Benchmark for rock-salt NaI

C44
- calculated, rVV10: 7.4 GPa
- calculated, DFT-PBEsol: 6.74 GPa
- calculated, PET-OMAD-S+D3(BJ) (machine-learned potential): 7.04 GPa
- calculated, revPBE+D3: 7.5 GPa
- calculated, revTPSS: 7.1 GPa
- calculated, hybrid DFT (HSE06): 7.5 GPa
- calculated, r²SCANh: 8.1 GPa
- calculated, DFT-PBE: 6.99 GPa
- calculated, DFT (r2SCAN): 8.12 GPa
- calculated, r²SCAN+rVV10: 8.3 GPa
- calculated, vdW-DF3-opt2: 7.6 GPa
- calculated, PBE0: 7.5 GPa
- calculated, AM05: 6.7 GPa
- calculated, DFT (LDA): 7.51 GPa
- measured: 7.33 GPa (single crystal, 300 K)
- measured: 7.4 GPa (295 K)
- measured: 7.37 GPa (single crystal, 293 K, ultrasonic)

Bulk modulus
- calculated, revPBE+D3: 19.2 GPa
- calculated, HSE06+D3: 20.8 GPa
- calculated, B3LYP: 14.5 GPa
- calculated, DFT-PBE: 15.1 GPa
- calculated, PBE0: 15.9 GPa
- calculated, AM05: 14.1 GPa
- calculated, DFT (LDA): 20.84 GPa
- calculated, DFT (r2SCAN): 17.16 GPa
- calculated, optB88-vdW: 17.6 GPa
- calculated, DFT-PBEsol: 17.12 GPa
- calculated, PET-OMAD-S+D3(BJ) (machine-learned potential): 19.98 GPa
- calculated, r²SCAN+D3: 18.8 GPa
- calculated, r²SCAN+D4: 17.9 GPa
- calculated, hybrid DFT (HSE06): 15.7 GPa
- measured: 15.1 GPa (piston volume)
- measured: 15 GPa (cubic, polycrystal, 293 K)
- measured: 17.9 GPa (4.2 K)

Static dielectric constant
- calculated, DFT-PBE: 8.31
- calculated, DFT-PBEsol: 7.321
- calculated, r²SCAN0: 6.96
- calculated, revPBE+D3: 6.39
- calculated, PBE+D3(BJ): 6.79
- calculated, r²SCAN+D4: 6.75
- calculated, HSEsol: 7.13
- calculated, PBE0: 7.72
- calculated, HSE06+D3: 6.22
- calculated, hybrid DFT (HSE06): 7.88
- calculated, revPBE: 9.88
- calculated, DFT (r2SCAN): 6.953
- calculated, r²SCANh: 6.98
- calculated, DFT (LDA): 6.893
- measured: 7.46 (NaCl structure, 350 K)
- measured: 7.28 (NaCl type)